First-principles data

Formula, Space group, measured, Theory, Result
AlBN₂, Pna2₁, -, DFT-HSE06, calculated smallest direct gap 6.55 eV
PtAs2, Pa-3, "band gap 0.5 eV (ceramic, thermal gap, approximate, resistivity vs temperature)", DFT-HSE06, calculated smallest direct gap 1.48 eV; calculated band gap including spin-orbit coupling 0.70 eV
SrPoO3, Pna21, -, DFT-HSE06, calculated smallest direct gap 3.51 eV
InAsSe3, Cmc21, -, HSE06+D3, calculated smallest direct gap 1.67 eV; calculated band gap including spin-orbit coupling 1.04 eV; crystallographic density Dx 6.08 g/cm^3; formation energy ΔEcp relative to the most competing phases -12 meV/atom
Ag₃TaS₄, P4̄3m, -, DFT-HSE06, calculated smallest direct gap 3.34 eV
Cu2BeSnSe4, I-4, -, DFT-HSE06, calculated smallest direct gap 1.23 eV; calculated band gap including spin-orbit coupling 1.14 eV
Sr2Be(SO4)(OH)2F2, C2, -, DFT-HSE06, calculated smallest direct gap 7.44 eV; crystallographic density Dx 3.41 g/cm^3; formation energy ΔEcp relative to the most competing phases 58 meV/atom
SrCa2AlO4F, I4/mcm, -, DFT-HSE06, calculated smallest direct gap 6.91 eV
CdZnO2, R-3m, -, DFT-HSE06, calculated smallest direct gap 1.62 eV; calculated band gap including spin-orbit coupling 1.52 eV; crystallographic density Dx 7.68 g/cm^3; formation energy ΔEcp relative to the most competing phases 108 meV/atom
HfMo6S14I4Br2Cl6, C2/m, -, DFT-HSE06, calculated smallest direct gap 2.34 eV
ordered Rb₀.₅K₀.₅YTiSnO₆, P2₁, -, DFT-HSE06, calculated smallest direct gap 4.03 eV
germanium(IV) oxide, Pbcn, "GeO2 (rutile, P42/mnm): band gap 4.6 eV, band gap 4.68 eV (10 K, optical absorption)", DFT-HSE06, calculated smallest direct gap 4.13 eV; calculated band gap including spin-orbit coupling 4.10 eV
Pb2Bi2Cu2O4TeSe, P4mm, -, DFT-HSE06, calculated smallest direct gap 0.98 eV
ZnIn2SnN4, Pmn21, -, DFT-HSE06, calculated smallest direct gap 1.05 eV; calculated band gap including spin-orbit coupling 1.05 eV; crystallographic density Dx 6.75 g/cm^3; formation energy ΔEcp relative to the most competing phases 56 meV/atom
Na4Al3Ge3O12(NO2), Cc, -, DFT-HSE06, calculated smallest direct gap 4.92 eV; calculated band gap including spin-orbit coupling 4.92 eV
TlIn₃As₂P₂, Cmm2, -, DFT-HSE06, calculated smallest direct gap 0.29 eV; calculated band gap including spin-orbit coupling 0.21 eV
B4As3S4, P312, -, r²SCAN+rVV10, calculated smallest direct gap 1.73 eV
NaLi₄CuCo₃Si₃O₁₂, Pc, -, r²SCAN+U, calculated smallest direct gap 1.69 eV
Zn(OH)F, P212121, -, DFT-HSE06, calculated smallest direct gap 5.28 eV; crystallographic density Dx 4.62 g/cm^3
Li2NiMn3O8, P4332, -, DFT-HSE06, calculated smallest direct gap 3.54 eV
indium monoarsenide, -, "band gap 0.35 eV (bulk), density 5.66 g/cm³ (300 K)", HSEsol, calculated smallest direct gap 0.42 eV; crystallographic density Dx 5.70 g/cm^3; formation energy ΔEcp relative to the most competing phases -267 meV/atom
arsenious oxide, R3̄c, "As2O3 (monoclinic, P21/c): band gap 4.0 eV; As2O3 (phase not stated): band gap 4.0 eV (approximate value)", DFT-HSE06, calculated smallest direct gap 4.10 eV; calculated band gap including spin-orbit coupling 4.00 eV
KNbN₂, C2/c, -, DFT-HSE06, calculated smallest direct gap 3.15 eV
Ge(CN₂)₂, P4̄n2, -, DFT-HSE06, calculated smallest direct gap 5.59 eV; calculated band gap including spin-orbit coupling 5.26 eV